DFT results

PBE predicts that As1 Fe5 Sn2 (space group Pbam, no. 55) has a formation energy of 0.15 eV per atom.
PET-MAD-S 1.6 (machine-learned potential) gives Sn3C2Ge (space group P3m1) (-2.4% biaxial strain in the (0001) plane) an energy relative to the unstrained cell of 12.73 meV/atom and a mean in-plane stress, positive in tension of -4.387 GPa.
PBEsol predicts that Cu1 In1 S2 (space group P3m1, no. 156) (with the lattice vectors of ScCuS2) has a mean distance to the nearest neighbour of 2.272 Å and a mean distance from the In site to its 6 nearest neighbours of 2.601 Å.
PBEsol predicts that Al5 Ga1 P6 (space group Cm, no. 8) has a calculated band gap of 1.45 eV.
PBE gives Ge1 Sn1 (space group P6_3mc, no. 186) (uniaxial [11-20] strain of +0.8%) an energy relative to the unstrained cell of 0.443 meV/atom and a uniaxial stress, positive in tension of 0.610 GPa.
PBEsol gives Ag2HgSiO4 (space group Pc) (+1.6% uniaxial strain along [010], other dimensions held) a calculated band gap of 0.00 eV.
r2SCAN predicts that caesium silver antimony chloride double perovskite has an electron effective mass of 0.36 electron masses.
r2SCAN gives BaYMn2O5 (space group P4/nmm) a largest spin moment on one atom of 4.210 μB. Experiment gives it an ordered moment of 2.91 μB (for Mn, powder neutron diffraction).
HSE03 predicts that a two-dimensional structure of Hf1 S2 Se2 Ti1 (-1.6% in-plane biaxial strain) has a calculated band gap of 0.52 eV.
HSE06@PBE predicts that zinc-blende aluminium phosphide (space group F-43m, no. 216) has a calculated band gap of 2.31 eV. In the lab, AlP (F-43m) shows a band gap of 2.45 eV (300 K, indirect absorption edge).
LDA predicts that sinoite (disilicon dinitride oxide) (uniaxial [100] strain of +1.2%) (remark: without LO-TO splitting) has a highest zone-center phonon of 1061 cm⁻¹.
revPBE predicts that Pb2InNbO6 (PIN) (space group Amm2, no. 38) ((100) in-plane biaxial strain of +1%) has a calculated smallest direct gap of 2.846 eV.
PBEsol predicts that Pb4 S2 Se1 Te1 (space group Cmmm, no. 65) has a formation energy of -0.46 eV per atom.
PBEsol+U predicts that Hf1 O6 Ti1 V1 (space group P3m1, no. 156) has a magnetic moment of 0.11 μB per atom.
LDA predicts that Al1 Cu2 O4 Sc1 (space group P-3m1, no. 164) has a lowest optical phonon at the zone centre (negative if imaginary) of 59.83 cm⁻¹ and a mean electronic relative permittivity of 5.902.
PBE gives Ba1 Bi2 Ca2 (space group P-3m1, no. 164) a calculated smallest direct gap of 1.407 eV.
PBE gives Co2 P2 Sr1 (space group I4/mmm, no. 139) (uniaxial [001] strain of +0.8%) a density of states within about 0.2 eV of the Fermi level of 0.713 states/eV per atom, a spin polarisation near the Fermi level of 33.19 % and a largest spin moment on one atom of 0.315 μB.
PET-MAD-S 1.6 (machine-learned potential) gives N2 Nb1 Ti1 (space group C2/m, no. 12) (uniaxial [010] strain of +0.75%) an energy relative to the unstrained cell of 0.480 meV/atom and a uniaxial stress, positive in tension of 2.091 GPa.
PBE predicts that Sb1 Se3 (space group P4/mmm, no. 123) has a lowest optical phonon at the zone centre (negative if imaginary) of 40.08 cm⁻¹.
SevenNet-l3i5 (machine-learned potential) predicts that HfZrO4 (hafnium zirconate) (space group I4_1/a, no. 88) ((001) in-plane biaxial strain of +1.5%) has an energy relative to the unstrained cell of 8.575 meV/atom and a mean in-plane stress, positive in tension of 7.832 GPa.
PBE predicts that B2 C1 Cr3 Pt1 (space group Cmcm, no. 63) has a lattice constant a of 3.167 Å, a lattice constant b of 7.889 Å and a lattice constant c of 10.79 Å.
PBEsol gives cubic titania (space group Fm-3m, no. 225) (remark: doubtful) an elastic constant C12 of 89.51 GPa and a Poisson's ratio (Hill average) of 0.353. In the lab, TiO2 (rutile, P42/mnm) shows a Poisson's ratio of 0.278 (single crystal, 298 K, Hill average from single-crystal constants, ultrasonic pulse).
r2SCAN predicts that Cd2TiSnO6 (space group R3) (+1.6% biaxial strain in the (0001) plane, other dimensions held) (remark: doubtful) has an energy relative to the unstrained cell of 8.076 meV/atom.
optB86b-vdW gives Mo1 Nb1 Se8 W2 (space group Pmm2, no. 25) a density of states within about 0.4 eV of the Fermi level of 0.269 states/eV per atom.
MACE-MPA-0 (machine-learned potential) predicts that hexagonal FeNiGe ((11-20) in-plane biaxial strain of +1.6%) has a volume of 12.5 Å³ per atom.
r2SCAN predicts that Ca1 Pd5 (space group P6/mmm, no. 191) has a bulk modulus of 129 GPa.
PET-MAD-S 1.6 (machine-learned potential) predicts that Ag2AuAsCl6 (space group Fm-3m) (remark: without LO-TO splitting) has a highest zone-center phonon of 313 cm⁻¹.
PBE gives Cd3 Ga2 Pt3 (space group Pmm2, no. 25) a density of 11.89 g/cm³, a mean distance to the nearest neighbour of 2.625 Å, a lattice constant a of 4.186 Å, a lattice constant b of 7.281 Å, a lattice constant c of 4.864 Å and a mean distance from the Cd site to its 12 nearest neighbours of 3.041 Å.
rev-vdW-DF2 gives NaPO3 (space group R3m) a density of 2.337 g/cm³, a mean distance to the nearest neighbour of 1.659 Å, a lattice constant a of 5.564 Å, a lattice constant c of 8.108 Å and a mean distance from the Na site to its 3 nearest neighbours of 2.329 Å. In the lab, NaPO3 (phase not stated) shows a density of 2.476 g/cm³ (soluble form of metaphosphate).
HSE06@PBE gives Cd1 S3 Se1 Zn3 (space group R3m, no. 160) ((0001) in-plane biaxial strain of +3%) a calculated smallest direct gap of 2.218 eV.
LDA predicts that Cd3 Se1 Te2 (space group P3m1, no. 156) (at 3 gigapascals) (remark: without LO-TO splitting) has a highest zone-center phonon of 202 cm⁻¹.
HSE03 predicts that Cd1 Mg1 O3 Zn1 (space group Cm, no. 8) (+4.5% [010]/[001] shear strain) has a calculated smallest direct gap of 2.177 eV.